Computed values

Compound  Symmetry  System  Functional  Result  expt.
Lu2Si2O7  C2/m  -  GGA-PBE  calculated smallest direct gap 4.887 eV  optical gap 7.15 eV (10 K, exciton peak in synchrotron VUV luminescence excitation)
Si8C7Ge  Pm  B substituting for Si (site 1 of 8), 1 in 16  LDA  density of states within about 0.4 eV of the Fermi level 0.014 states/eV per atom  -
ordered Mg0.5Zn0.5O  Cmmm  -  GGA-PBE  bulk modulus 114 GPa  -
BiTeCl  P63mc  two-dimensional (2D) nanosheet, 3L  PBE+D3(BJ)  mean electron mass 0.20 electron masses  -